{"compound": "Mg3Fe9O16", "space_group": "C222, No. 21", "method": "PBE+U", "mean atomic volume [Å3/atom]": 11}
{"compound": "Hg2SSe", "space_group": "P3m1", "system": "+2% uniaxial strain along [0001]", "method": "PET-OMat-S (machine-learned potential)", "mean atomic volume [Å3/atom]": 29}
{"compound": "Na2Zn2CSe", "space_group": "P4mm, No. 99", "system": "uniaxial strain ε = -2.4% along [001]", "method": "PBEsol", "mean atomic volume [Å3/atom]": 17}
{"compound": "ordered Sr0.5Ca0.5SnO3", "space_group": "P4/mmm, No. 123", "method": "CHGNet 0.3.0 (machine-learned potential)", "mean atomic volume [Å3/atom]": 14}
{"compound": "Ca3NiReSe7", "space_group": "I4mm, No. 107", "system": "under 3 GPa", "method": "PET-OMAD-S (machine-learned potential)", "mean atomic volume [Å3/atom]": 21}
{"compound": "NaAlNb2O6", "space_group": "P4/mmm, No. 123", "method": "MACE-MPA-0 (machine-learned potential)", "mean atomic volume [Å3/atom]": 13}
{"compound": "fcc nickel", "method": "rSCAN", "mean atomic volume [Å3/atom]": 11, "observed": "volume = 10.94 Å³/atom (diffraction)"}
{"compound": "AlNbC2", "space_group": "P-6m2, No. 187", "method": "MACE-MPA-0 (machine-learned potential)", "mean atomic volume [Å3/atom]": 13}
{"compound": "Mo6SnS8", "space_group": "R-3, No. 148", "method": "SevenNet-0 (machine-learned potential)", "mean atomic volume [Å3/atom]": 19, "observed": "volume = 18.43 Å³/atom (diffraction)"}
{"compound": "OsSbSe", "space_group": "P21/c, No. 14", "system": "biaxial ε∥ = +1.6%, (001) plane", "method": "CHGNet 0.3.0 (machine-learned potential)", "mean atomic volume [Å3/atom]": 21}
{"compound": "Ba2SrTi3O9", "space_group": "Cmmm", "system": "at 4 GPa", "method": "PBE", "mean atomic volume [Å3/atom]": 12}
{"compound": "TiIr2NiSi4", "space_group": "Pm, No. 6", "method": "SevenNet-l3i5 (machine-learned potential)", "remark": "doubtful: it relaxed to a cell whose proportions differ from the given one's by over 8%", "mean atomic volume [Å3/atom]": 14}
{"compound": "BaCO3", "space_group": "R-3c", "method": "PBEsol+D3", "mean atomic volume [Å3/atom]": 16, "observed": "BaCO3 (Pnma): volume = 15.19 Å³/atom (diffraction)"}
{"compound": "cinnabar-type mercuric telluride", "method": "PBEsol", "mean atomic volume [Å3/atom]": 29, "observed": "HgTe (F-43m): volume = 33.70 Å³/atom (diffraction)"}
{"compound": "CoNiSi4", "space_group": "R-3m, No. 166", "system": "uniaxial strain ε = +3% along [0001]", "method": "GFN1-xTB (tight binding)", "mean atomic volume [Å3/atom]": 14}
{"compound": "NaAgCl2", "space_group": "P3m1", "method": "r²SCAN", "mean atomic volume [Å3/atom]": 22}
{"compound": "hcp Ir", "space_group": "P63/mmc", "system": "at 10 GPa", "method": "PBEsol", "mean atomic volume [Å3/atom]": 14, "observed": "Ir (Fm-3m) at ambient pressure: volume = 14.15 Å³/atom (diffraction)"}
{"compound": "Ta4CrC5", "space_group": "R-3m", "method": "PBEsol", "mean atomic volume [Å3/atom]": 10}
{"compound": "HfTi2V2N5", "space_group": "R-3m, No. 166", "system": "uniaxial strain ε = +1.6% along [0001]", "method": "r²SCAN", "mean atomic volume [Å3/atom]": 10}
{"compound": "rock-salt zirconium monocarbide", "space_group": "Fm-3m, No. 225", "method": "r²SCAN", "mean atomic volume [Å3/atom]": 13, "observed": "volume = 12.98 Å³/atom (298 K, diffraction)"}
{"compound": "zinc silicon nitride", "space_group": "P-6m2, No. 187", "system": "under 2 GPa", "method": "rev-vdW-DF2", "mean atomic volume [Å3/atom]": 12}
{"compound": "V2Se8I", "space_group": "I422, No. 97", "system": "uniaxial strain ε = -0.75% along [110]", "method": "RPBE", "mean atomic volume [Å3/atom]": 29}
{"compound": "NaH4N3C3O4", "space_group": "P-1, No. 2", "system": "uniaxial strain ε = -2% along [001]", "method": "PBE+D3(BJ)", "mean atomic volume [Å3/atom]": 10, "observed": "unstrained NaH4N3C3O4 (P-1): volume = 9.97 Å³/atom (296 K, diffraction)"}
{"compound": "Sr2TiNbO6", "space_group": "P4/mmm, No. 123", "system": "biaxial ε∥ = +1.5%, (001) plane", "method": "MACE-MPA-0 (machine-learned potential)", "mean atomic volume [Å3/atom]": 13}